When a neutral N vacancy (site 2 of 2) in δ-MoN (P63mc) (32-atom cell, N-rich) is calculated with r²SCAN, the defect formation enthalpy ΔHf is 2.29 eV. We ran MACE-MPA-0 (machine-learned potential) on the (010) surface of MnRuP2 (Pmc21) (12.2 Å film) and found that its γ_surf is 2.38 J/m². When Ag substituting for Pt in Pt (Fm-3m) (1 in 27) is calculated with MACE-MPA-0 (machine-learned potential), the substitution energy E_sub is 0.17 eV. When a neutral Ca vacancy defect in AlLaCaO4 (I4mm, no. 107) (calculated in a cell of 35 atoms) is calculated with GGA-PBE (remark: doubtful: the moment doesn't fit the electron count, so bands are partly filled on this k-mesh), the net spin magnetisation per cell is 1.613 μB and the largest atomic spin magnetic moment is 0.142 μB. When an ultrathin sheet of HfSSe (C2/m, no. 12) (1-layer slab) is calculated with PBE+D3(BJ), the orientationally averaged effective hole mass (harmonic average) is 0.181 mₑ. When Ti2Zr (P-6m2, no. 187) is calculated with r²SCAN+rVV10, the DOS within ~0.2 eV of EF is 1.033 states/eV per atom and the Fermi-surface average of vF is 2.396 10⁵ m/s. When the (100) surface of SnGeO4 (Cmmm) (9.7 Å film) is calculated with GGA-PBEsol, the CBM depth below vacuum is 7.12 eV. When an ultrathin sheet of SrSbSe2F (P4/nmm, no. 129) (2-layer slab) is calculated with PBEsol+D3(BJ), the E_vac − EF is 4.99 eV. When the (110) facet of GaAgAuCo (P4mm, no. 99) (film 4.1 angstroms in thickness) is calculated with vdW-DF-C09 (remark: doubtful: it includes the strain energy of another functional's geometry), the γ_surf is 1.61 J/m². When the (100) surface of Sc5AlN6 (C2/m) (4.7 Å film) is calculated with SevenNet-0 (machine-learned potential), the γ_surf is 2.53 J/m². We ran GGA-PBEsol on a neutral C-on-N antisite in Hf3CN2 (P-3m1) (under +0.8% of biaxial strain in the (0001) plane ({111} on the underlying cubic axes), 24-atom cell, from the pure elements) (remark: doubtful: it includes the strain energy of another functional's geometry) and found that its defect formation enthalpy ΔHf is 1.55 eV. When ordered Mg2Si0.25Ge0.75 (Pm-3m, no. 221) is calculated with GGA-PBE, the compression modulus is 52 GPa. When a neutral native O interstitial in ScYSi2O7 (C2, no. 5) (33-atom cell, chemical potentials of the pure elements) is calculated with r²SCAN+rVV10 (remark: doubtful: it includes the strain energy of another functional's geometry), the defect formation enthalpy ΔHf is 1.60 eV. When the (101) facet of Al4CuPt (P4/mmm, no. 123) (film 13.4 angstroms in thickness) is calculated with r²SCAN, the calculated energy gap is 0.00 eV. We ran GGA-PBE on Pb5SnSe6 (P2/m) and found that its calculated energy of the lowest unoccupied state relative to the highest occupied state is 0.138 eV. When the (010) facet of Ga3P2As (Imm2, no. 44) (film 11.7 angstroms in thickness) is calculated with HSE06@PBE, the CBM depth below vacuum is 3.99 eV. We ran r²SCAN on ordered Cd0.5Zn0.5S (P3m1, no. 156) and found that its lattice parameter along the a axis is 3.966 Å, its c is 6.580 Å, its ρ is 4.483 g/cc, its mean nearest-neighbour distance is 2.388 Å and its shortest interatomic distance is 2.326 Å. When the (110) facet of cubic InP (F-43m, no. 216) (film 10.5 angstroms in thickness) is calculated with HSE06@PBE, the calculated Eg^dir is 1.657 eV. As measured, bulk InP (F-43m) has a band gap of 1.35 eV (300 K). We ran PET-MAD-S 1.6+D3(BJ) (machine-learned potential) on Al2B3As5 (Cm, no. 8) and found that its isotropic aggregate VS is 4.019 km/s and its ΘD (elastic) is 515.5 K. When the (001) surface of CdAl5 (P2/m) (7.2 Å film) is calculated with DFT-LDA (remark: doubtful: it includes the strain energy of another functional's geometry), the γ_surf is 0.94 J/m². When the (11-20) facet of hexagonal Li3P (P63/mmc, no. 194) (film 4.2 angstroms in thickness) is calculated with r²SCAN, the calculated Eg^dir is 1.080 eV. We ran r²SCAN+rVV10 on a sheet of orthorhombic GeS (Pnma) (1 layer) and found that its E_vac − E_VBM is 5.26 eV. Measurements on GeS (orthorhombic layered, Pnma) find an ionisation energy of 5.74 eV (XPS). We ran r²SCAN on the (010) surface of CrAs (Pnma) (5.4 Å film) and found that its DOS within ~0.4 eV of EF is 0.392 states/eV per atom, its spin polarization around the Fermi energy is 73.31 % and its largest atomic spin magnetic moment is 3.170 μB. When AlIn2P2As (P3m1, no. 156) is calculated with GGA-PBEsol (remark: without LO-TO splitting), the ω_max(Γ) is 372 cm^-1. When the (11-20) surface of HgZnSe2 (R3m) (6.2 Å film) is calculated with r²SCAN, the CBM depth below vacuum is 4.27 eV. We ran HSE on Zn3MgS3Se (Pm, no. 6) and found that its calculated energy gap is 3.18 eV. We ran GGA-PBE on a neutral O vacancy defect (site 1 of 6) in ordered In0.5Ga1.5O3 (Cm, no. 8) (30-atom cell, chemical potentials of the pure elements) and found that its defect formation enthalpy ΔHf is 4.02 eV. We ran MACE-MPA-0+D3(BJ) (machine-learned potential) on the (0001) facet of InScO3 (R-3, no. 148) (film 9.6 angstroms in thickness) and found that its γ_surf is 1.66 J/m². When the (11-20) facet of SiC (R-3m, no. 166) (film 4.6 angstroms in thickness) is calculated with non-SCC DFTB (tight binding), the γ_surf is 2.62 J/m². As measured, SiC (hexagonal, P63mc) has a mean surface energy of 3 J/m². We ran HSE06@PBE on the (010) facet of Al2Ga2P3As (Cm, no. 8) (film 7.8 angstroms in thickness) and found that its calculated energy gap is 2.39 eV. When HgZnCd2Se4 (Pc, no. 7) is calculated with Stillinger-Weber (force field), the cell volume per atom is 26.5 A^3/atom. We ran SCAN on FeLiAs (P4/nmm, no. 129) (remark: doubtful) and found that its DOS within ~0.4 eV of EF is 0.571 states/eV per atom.